DFT results

Q: What does hybrid DFT (HSE06) give for a neutral Ga vacancy in GaAl4BN6 [P3] (72-atom cell)?
A: The average outward movement of the atoms coordinating the defect site is 0.211 Å and the max. displacement of host atoms is 0.266 Å.

Task: estimate the r²SCAN+rVV10 result for a copper-on-germanium substitution (CuGe) in GeF2 [P212121] (1 in 8).
Answer: energy of substitution 1.9 eV

Q: What does hybrid DFT (HSE06) give for GaPdO2 [R-3m]?
A: The density of states within about 0.2 eV of the Fermi energy is 0.082 states/eV per atom.

When GaSe (phase not stated) is measured, the electron affinity is 3.35 eV.
Task: estimate the r²SCAN+rVV10 result for a 2D sheet of γ′-GaSe (3 layers).
Answer: EA 3.9 eV

Q: What does PBEsol+DMFT give for Ni5Pt2Mn3 [Pmmm]?
A: The calculated band gap Eg is 0.0 eV.

Q: What does TASK give for the AgAsO3 (1 1 0) surface [C2/m] (16.3 Å film)?
A: The VBM depth below vacuum is 6.0 eV.

Q: What does DFT (r2SCAN) give for Co2RhLa6 [P-31m]?
A: The density of states within about 0.2 eV of the Fermi energy is 0.872 states/eV per atom.

Q: What does DFT (r2SCAN) give for Rh3InGaS2 [R-3m]?
A: The elastic constant C33 is 202.9 GPa, the elastic constant C44 is 42.24 GPa, the Poisson's ratio νH in the Hill approximation is 0.305, the isotropic aggregate VP is 4.977 km s⁻¹, the transverse elastic wave velocity in the polycrystal is 2.634 km s⁻¹ and the Debye temperature from elastic wave velocities is 341.4 K.

Task: estimate the OFR2 result for a neutral aluminum monovacancy (VAl) (next to 8 Al and 2 Fe) in Al11FeLa [P-1] (26-atom cell, from the pure elements) (remark: doubtful: it includes the strain energy of another functional's geometry).
Answer: formation enthalpy 0.7 eV

Task: estimate the DFT (r2SCAN) result for a neutral oxygen monovacancy (VO) (3-fold site) in IrLi2Na2O4 [C2/m] (27-atom cell).
Answer: total magnetic moment per cell 3 μB and max. atomic spin moment ms 0.562 μB

Task: estimate the PET-OMAD-S+D3(BJ) (machine-learned potential) result for ReMoTaSe6 [Cm].
Answer: GH 40.47 GPa, VRH Young's modulus 100.8 GPa and Poisson's ratio νH in the Hill approximation 0.246

Task: estimate the DFT (PBEsol) result for a neutral titanium monovacancy (VTi) (next to 6 Au, 6 Ti and 2 Zr) in ordered Zr0.25Ti0.75Au [P4mm] (32-atom cell).
Answer: density of states within about 0.4 eV of the Fermi energy 0.718 states/eV per atom

Task: estimate the DFT (r2SCAN) result for the double perovskite NiMnSc2O6 (0 1 0) surface (10.7 Å film) (remark: not the ground state).
Answer: surface energy 1.7 J/m²

Task: estimate the EV93 result for Sn4TiS9Se [Cm].
Answer: conduction-band effective mass 1.07 m0

Q: What does rev-vdW-DF2 give for ordered ZnIn2Se2.5S1.5 [Pm]?
A: The E_f is -0.6 eV/atom.

Q: What does hybrid DFT (HSE06) give for the (100) surface of Zr3Se2 [I4/mmm] (7.3 Å film)?
A: The density of states within about 0.2 eV of the Fermi energy is 0.766 states/eV per atom.

Q: What does DFT (PBEsol) give for Cd substituting for Ag (next to 8 Ag, 2 Al and 2 In) in Ag6InAl [P4/mmm] (1 in 24)?
A: The density of states within about 0.4 eV of the Fermi energy is 0.285 states/eV per atom.

Task: estimate the optB88-vdW result for the TaCuRb2Se4 (0 1 0) surface [Fddd] (17.3 Å film).
Answer: EA 3.2 eV

Q: What does hybrid DFT (HSE06) give for the (100) surface of MgZr3 [Pmmn] (10.3 Å film) (remark: doubtful: it includes the strain energy of another functional's geometry)?
A: The surface energy is 1.6 J/m².

Task: estimate the DFT (r2SCAN) result for N substituting for O (site 3 of 6) in CuI2O6 [P21] (1 in 24).
Answer: lattice parameter a 5.605 Å, b-axis lattice constant 5.105 Å, unit-cell parameter c 9.290 Å, average nearest-neighbor distance at the 2-coordinate dopant site 1.925 Å and lattice volume change on a per-atom basis -0.124 %

As measured, GaCuO2 (R-3m) has a band gap of 2.55 eV (powder, optical absorption).
Q: What does HISS give for alpha-GaCuO2?
A: The calculated widest DOS gap near the Fermi level EF is 3.467 eV and the calculated HOMO-LUMO energy gap ΔEHL is 3.467 eV.

Q: What does hybrid DFT (HSE06) give for the (10-10) surface of HfAu2Al [P63/mmc] (3.8 Å film)?
A: The density of states within about 0.2 eV of the Fermi energy is 0.878 states/eV per atom.

Task: estimate the DFT (r2SCAN) result for a neutral gold-on-nickel antisite (AuNi) in AuNi4Sc [F-43m] (24-atom cell).
Answer: density of states within about 0.4 eV of the Fermi energy 0.874 states/eV per atom

Task: estimate the DFT (PBEsol) result for ZrScS3 [P-6c2].
Answer: Debye temperature from elastic wave velocities 383.9 K